Calculated properties

Formula; Symmetry; Case; Method; Volume [Å³ per atom]; experimental value
MgMo₂O₄; Fd-3m; at 9 gigapascals; MS-PBEl; 10.8; -
PdNiTe₄; P2/m; -; r2SCAN+D3(BJ); 23.4; -
KTlPb2Br6; R3; -; r2SCAN+rVV10; 37.4; -
LuNi₂B₂C; I4/mmm; -; PBEsol; 10.3; -
In₃SbSe₂; I4/mmm; uniaxial strain ∥ [110]: +1.6%; MACE-MPA-0 (machine-learned potential); 27.1; -
Sc₂IrCo; Fm-3m; -; LDA; 15.0; -
AuSnBi; F-43m; -; PET-OMat-S (machine-learned potential); 27.9; -
LiNbO2; P63/mmc; +1.6% biaxial strain in the (11-20) plane; PET-OMat-S (machine-learned potential); 10.1; unstrained LiNbO2 (P63/mmc): volume 9.66 Å³/atom (diffraction)
WRu3Al2; P4/mmm; +1% biaxial strain in the (100) plane; HSE06; 13.8; -
Cu₂HgSiSeS₂Te; Cm; uniaxial strain ∥ [100]: -1%; r2SCAN; 22.1; -
In₅Sb₃As₂; C2; -; r2SCAN; 32.4; -
Ba₂Ag₂AsSb; P-6m2; -; B3LYP; 31.6; -
A15 Ta₃Si; Pm-3n; -; r2SCAN+D3(BJ)-ATM+SOC; 16.4; -
Zr₂CN; Pnnm; -; LDA; 12.1; -
SrPbMgO2ICl; Cm; -; HISS+SOC; 23.4; -
ScZrN; P-6m2; -; PBEsol; 15.5; -
KIrTe2; P-3m1; -; r2SCAN; 28.2; -
MgZn₂O₃; P3m1; -; rigid-ion Morse (force field); 11.8; -
MgZnO₂; P-4m2; -; r2SCAN; 11.8; -
Ba₃As₂P₄N₈O₆; P-1; -; r2SCAN; 13.7; -
TiMnRhSi; F-43m; -; HISS; 12.4; -
Zr3PtS4Se2Te2; P1; -; rVV10; 25.2; -
tetragonal perovskite SnTiO₃; -; -; r2SCAN; 13.2; -
IrCu₂Al₃; Cmmm; -; PBEsol; 13.0; -
Be₂SnZn₂Te₅; Imm2; -; MACE-MPA-0 (machine-learned potential); 29.2; -
RuRh; P-6m2; -; PET-OMAD-S (machine-learned potential); 13.4; -
Ag₂Au; I4/mmm; (001) biaxial strain, ε = +1%; r2SCAN; 17.4; -
Ir; Cmcm; -; SevenNet-0 (machine-learned potential); 14.6; Ir (Fm-3m): volume 14.15 Å³/atom (diffraction)
Ta₆Cu₃Ag; Amm2; -; PBEsol; 15.8; -
Ba₄Te₃S; Pm-3m; -; r2SCAN; 41.6; -
CaAlAsO; P63mc; -; r2SCAN; 18.5; -
NbRu₂Mo₃; Amm2; -; r2SCAN+SOC; 15.4; -